formula, symmetry, system, lab value, theory, remark, result
ZnRh4La2Ge3, "P-4m2, #115", -, -, r²SCAN, -, density of states within about 0.2 eV of the Fermi level 0.648 states/eV per atom
GaRhNbLi, "F-43m, #216", -, -, GGA-PBEsol, -, elastic constant C44 122.1 GPa; Poisson's ratio (Hill average) 0.288; longitudinal speed of sound in a polycrystal 5.856 km/s; transverse speed of sound in a polycrystal 3.193 km/s; elastic Debye temperature 440.6 K
Nb2MoNi, P4/mmm, -, -, r²SCAN, -, "density of states within about 0.2 eV of the Fermi level 0.927 states/eV per atom; mean Fermi velocity 3.288 10⁵ m/s; Drude plasma energy (mean over directions) 5.103 eV; Drude plasma energy (in the basal plane) 4.899 eV; Drude plasma energy (along c) 5.490 eV; resistivity times mean free path, ρλ (mean over directions) 8.701 10⁻¹⁶ Ω m²"
Mo2WO8, "P-3m1, #164", -, -, HSE, doubtful: it includes the strain energy of another functional's geometry, formation energy -1.86 eV/atom
Ga3Pt2, P-3m1, -, volume 15.95 Å³/atom (diffraction), r²SCAN, -, volume 16.4 Å³/atom
ZrGe4SiN8, R3m, -, -, r²SCAN, -, hole mass (harmonic mean over directions) 0.981 m_e
Ga4Al2PSb5, P3m1, -, -, SevenNet-0 (machine-learned potential), -, shear modulus (Hill average) 18.02 GPa; Young's modulus (Hill average) 47.73 GPa; elastic constant C11 69.84 GPa; elastic constant C12 32.63 GPa; elastic constant C13 31.47 GPa; elastic constant C33 76.36 GPa
Bi3SbS4Te2, "Cm, #8", -, -, PET-OMAD-S+D3(BJ) (machine-learned potential), -, volume 25.9 Å³/atom
TaLaBa2O6, "R-3, #148", (0001) plane strained biaxially by -2%, -, r²SCAN, -, lattice constant a 6.033 Å; lattice constant c 15.17 Å; density 7.192 g/cm³; mean distance to the nearest neighbour 2.167 Å; shortest distance from O to its first shell of neighbours 1.992 Å; longest distance from O to its first shell of neighbours 1.992 Å
MgIn2GeN4, I-42m, -, -, PET-MAD-S 1.6 (machine-learned potential), -, lowest optical phonon at the zone centre (negative if imaginary) 142.9 cm⁻¹
B4P2AsSb, "Pmm2, #25", -, -, GGA-PBEsol, -, density 4.645 g/cm³; mean distance to the nearest neighbour 2.024 Å; lattice constant a 3.359 Å; lattice constant b 6.726 Å; lattice constant c 4.778 Å; mean distance from the B site to its 4 nearest neighbours 2.065 Å
Pb4SeS2Te, "C2/m, #12", -, -, r²SCAN, -, highest zone-centre vibration of the computed cell 183.1 cm⁻¹; energy of mixing from Pb4S3Te and Pb4Se3Te in the C2/m structure -1.844 meV/atom
ilmenite SnCdO3, "R-3, #148", -, band gap 3.07 eV (ilmenite), GW (G0W0 from PBE), -, calculated band gap 2.30 eV
layered hexagonal MoMgN2, -, -2% axial strain in the [0001] direction, -, r²SCAN, -, "energy relative to the unstrained cell 6.782 meV/atom; uniaxial stress, positive in tension -11.03 GPa"
Na3Fr2I2Cl3, "Cm, #8", -, -, r²SCAN, doubtful, hole mass (harmonic mean over directions) 1.683 m_e
SnCdLi2Te4, "I-4, #82", -, -, PBEsol+D3, -, volume 31.1 Å³/atom
Mo2W, "Fd-3m, #227", -, -, SevenNet-l3i5 (machine-learned potential), -, formation energy 0.22 eV/atom
1T-VTe2, -, shear strain of +6.75% between the [1-100] and [11-20] directions, -, r²SCAN, -, magnetic moment 0.43 μB/atom
Au3AsTe4, "I-42m, #121", (001) plane strained biaxially by +1.5%, -, r²SCAN, -, calculated band gap 0.00 eV
Cd3BeTe4, "R3m, #160", -, -, DFT-LDA, -, calculated band gap 0.73 eV
Al2In3NSb4, "Imm2, #44", -, -, SevenNet-l3i5 (machine-learned potential), -, bulk modulus 43 GPa
monoclinic Lu2O3, C2/m, -, -, LC-ωPBE, -, lowest optical phonon at the zone centre (negative if imaginary) 69.41 cm⁻¹
SnSrAu2Cl6, "R-3, #148", -, -, r²SCAN, -, mean electronic relative permittivity 3.807; long-wavelength refractive index (mean over directions) 1.951
InLaSi2, "P-3m1, #164", -, -, GGA-PBEsol, -, elastic constant C33 103.0 GPa; elastic constant C44 37.32 GPa; Poisson's ratio (Hill average) 0.295; longitudinal speed of sound in a polycrystal 4.587 km/s; transverse speed of sound in a polycrystal 2.473 km/s; elastic Debye temperature 289.5 K
Al3CuNiZnY3, "P-6, #174", -, -, MS2, doubtful: it includes the strain energy of another functional's geometry, formation energy -0.52 eV/atom
wurtzite CdSe, "P63mc, #186", -0.75% axial strain in the [11-20] direction, "unstrained CdSe (wurtzite, P63mc): band gap 1.75 eV (298 K)", TPSSh, -, calculated smallest direct gap 1.381 eV
Ge7C, "Amm2, #38", (001) plane strained biaxially by +0.8%, -, SOGGA, -, volume 19.8 Å³/atom
SnHf5Se12, "F222, #22", -, -, AM05, doubtful: it includes the strain energy of another functional's geometry, formation energy -1.11 eV/atom
InK3P2, "Ibam, #72", -, -, GGA-PBEsol, -, lowest optical phonon at the zone centre (negative if imaginary) 52.87 cm⁻¹
α-LiIO3, -, (0001) plane strained biaxially by -0.8%, unstrained LiIO3 (P63): volume 13.44 Å³/atom (diffraction), GGA-PBEsol, -, volume 12.6 Å³/atom
GaInTi2, "P4/mmm, #123", -, -, GGA-PBEsol, -, volume 16.8 Å³/atom
Al5As4Sb, "I-4m2, #119", -, -, MS1, -, volume 24.5 Å³/atom